First-principles data

Crystal & Symmetry & Case & Functional & Remark & Result & lab value \\
\hline
Hf7C5Cl4 & No. 164 & - & r²SCAN, for the best-conducting or the mean polarisation & above a zero of ε1 at 1.97 eV that is too damped to count & lowest plasmon energy (best-conducting or mean polarization) 21.60 eV & - \\
V2B2C & No. 166 & - & r²SCAN with the coupling to phonons & - & r2SCAN Sommerfeld coefficient 13.29 mJ/(mol K²) & - \\
Tl6WO12 & No. 148 & - & DFT (r2SCAN) & - & calculated Eg^dir 0.57 eV & - \\
AlRhO3 & No. 161 & - & DFT (r2SCAN) & - & total magnetic moment per atom 0.0 Bohr magnetons per atom & - \\
Pd8Te & No. 139 & - & the bands' velocities (r²SCAN, with PBEsol's spin-orbit correction) & - & plasma frequency ωp (r²SCAN, with any spin-orbit correction) 4.16 eV & - \\
Hf3RuOs2 & No. 123 & - & DFT (r2SCAN) & - & total magnetic moment per atom 0.0 Bohr magnetons per atom & - \\
Sc3MgAl7Ge & No. 47 & - & DFT (r2SCAN) & - & E_form -0.4 eV/atom & - \\
SnBiSb2 & No. 166 & - & r²SCAN+rVV10 & - & ρ 7.92 g/cm³; energy relative to the most stable decomposition products 33 meV atom⁻¹; cohesive energy 2.88 eV/atom; total density of states (TDOS) at EF 0.50 per eV per atom & - \\
CdIr2Se4 & No. 164 & - & hybrid DFT (HSE06) & - & largest eigenvalue of the κl tensor at 300 K (HSE06 + BTE) 1.86 W/mK; bulk-normalised phonon thermal conductivity κph/κph,bulk at grain size d = 50 nm and T = 300 K (HSE06) 78 % & - \\
TiW6Re3 & No. 166 & - & r²SCAN, for the best-conducting or the mean polarisation & above a zero of ε1 at 0.42 eV that is too damped to count & lowest plasmon energy (best-conducting or mean polarization) 16.14 eV & - \\
AgNbO3 (silver niobate) & No. 161 & - & HSE06, of the electrons alone, at long wavelengths & - & Δn 0.125; refractive index 2.300 & - \\
MgCd7Te16 & No. 2 & - & AMSET without the carriers' screening of phonons (r²SCAN's bands fitted to HSE06's, with spin-orbit coupling) & - & polar optical phonon (POP) fraction of intrinsic electron scattering at 900 K 94 %; AMSET peak σS² along the most favourable axis divided by σS² along the least favourable axis at equal n-type doping and 900 K 1.1; maximum n-type power factor along the best axis at 900 K (AMSET) 12.9 μW/(cm K²); electron conductivity σn at 900 K (10¹⁹ electrons/cm³, AMSET) 16 S/cm; electron mobility at n = 10¹⁹ cm⁻³ and 900 K (AMSET) 10 cm² V⁻¹ s⁻¹ & - \\
SiO2S & R-3m & - & DFT (r2SCAN) & - & E_form -2.2 eV/atom & - \\
PbPdO3 & No. 227 & - & a learned potential, on a structure that the potential relaxed and DFT didn't & - & volume after relaxation with a machine-learning interatomic potential instead of DFT 13.23 Å³ per atom; energy of formation ΔEf from a machine-learned interatomic potential at the geometry optimized with that potential rather than DFT -0.596 eV/atom; MLIP energy above competing phases (MLIP-relaxed structure, no DFT relaxation) 224 meV atom⁻¹ & - \\
YScTe2Se2 & P-1 & temperature: 300 & Boltzmann equation in PET-MAD, on a structure that the potential relaxed and DFT didn't & - & average lattice thermal conductivity at 300 K from the Boltzmann transport equation with a machine-learned potential 1.07 W/mK; largest eigenvalue of the κl tensor at 300 K (MLIP + BTE) 1.29 W/mK; smallest principal value of the MLIP-based BTE lattice thermal conductivity tensor at 300 K 0.79 W/mK; κL,max/κL,min at 300 K (MLIP, BTE) 1.63; average isotopically pure lattice thermal conductivity at 300 K (BTE, machine-learning potential) 1.07 W/mK; mean relative phonon linewidth at 300 K (BTE, machine-learning potential) 3.25 % & - \\
Ni3Ge2 & P-6m2 & - & DFT (PBEsol) & - & volume 13 Å³ per atom & - \\
Sn27O52 & No. 10 & - & hybrid DFT (HSE06) & - & calculated Eg^dir 2.66 eV & - \\
cubic lithium sulfide & - & temperature: 300, grain: 20, mass of: S, mass: 16.0 & Boltzmann equation in the hybrid HSE06, with S's mass set to 16 & - & mean LTC at 300 K and 20 nm grain size from BTE calculations with the HSE06 hybrid functional after changing one element's atomic mass 7.86 W/mK & - \\
Mg2Hg & P6222 & - & DFT (r2SCAN) & - & calculated band gap 0.0 eV & Mg2Hg (phase not stated): band gap = 0 eV (a metal, no gap) \\
Sc2HfS5 & C2/m & - & r²SCAN+rVV10 & - & calculated band gap 1.3 eV & - \\
Ti2NbC2 & No. 15 & - & isotropic Eliashberg theory in r²SCAN & - & superconducting transition temperature from isotropic Eliashberg theory 0.6 K & - \\
Cs2GeCl3F (111) surface & No. 62 & - & DFT (r2SCAN) & - & specific surface energy 0.1 J/m^2 & - \\
Mg3B5C & No. 187 & spin-orbit: if heavy & isotropic Eliashberg theory in r²SCAN & - & isotropic Eliashberg Tc (r2SCAN, SOC-corrected where applicable) 4.9 K & - \\
Na2Au & No. 225 & - & DFT (r2SCAN) & - & ρ 4.86 g/cm³; energy relative to the most stable decomposition products 99 meV atom⁻¹; cohesive energy 2.04 eV/atom; total density of states (TDOS) at EF 0.74 per eV per atom & - \\
MnV5O12 & No. 13 & - & r²SCAN+U & - & calculated band gap 0.4 eV & - \\
TiNb3 & No. 71 & - & DFT (r2SCAN) & - & energy relative to the most stable decomposition products 29 meV atom⁻¹; total density of states (TDOS) at EF 1.52 per eV per atom & - \\
Mo6O3Br8 & No. 221 & - & r²SCAN, for the best-conducting or the mean polarisation & above a zero of ε1 at 0.62 eV that is too damped to count & lowest plasmon energy (best-conducting or mean polarization) 9.11 eV & - \\
Ba3CaCe4P8 & No. 166 & temperature: 300 & Boltzmann equation in PET-OMat, on a structure that the potential relaxed and DFT didn't & - & relative coherence contribution to the lattice thermal conductivity at 300 K (BTE, machine-learned potential) 5.44 %; 4ph share of the total scattering rate of heat-carrying phonons at 300 K (phonon BTE with an ML potential) 6.9 %; phonon mean free path at 50% cumulative lattice thermal conductivity at 300 K (BTE, machine-learning potential) 42.6 nm; phonon thermal conductivity along a at 300 K from the BTE with MLIP force constants 3.25 W/mK; MLIP-BTE κl ∥ b at 300 K 3.25 W/mK; κL along c at 300 K (MLIP-BTE) 4.17 W/mK & - \\
LaPd & Pm-3m & - & DFT (r2SCAN) & - & elastic shear modulus 15 GPa; Young's modulus 43 GPa & - \\
PbTiO3 & Cmcm & - & hybrid DFT (HSE06) & - & E_form -2.3 eV/atom & PbTiO3 (P4mm): formation enthalpy = -1191 kJ/mol (single crystal, 298 K, Knudsen effusion mass spectrometry with DSC heat capacities) \\
MgHg2CdSe4 & I-42m & (001) surface & r²SCAN+rVV10 & - & specific surface energy 0.3 J/m^2 & - \\
Y2GeI2 & No. 166 & temperature: 900, carriers: electrons, doping: 19 & DFT (r2SCAN) & - & AMSET peak σS² along the most favourable axis divided by σS² along the least favourable axis at equal n-type doping and 900 K 165.1; ZT at optimal n-type doping (T = 900 K, assumed κL) 1.38; electron deformation potential 2.0 eV; electronic contribution to the dielectric constant as entered in AMSET 10.1 & - \\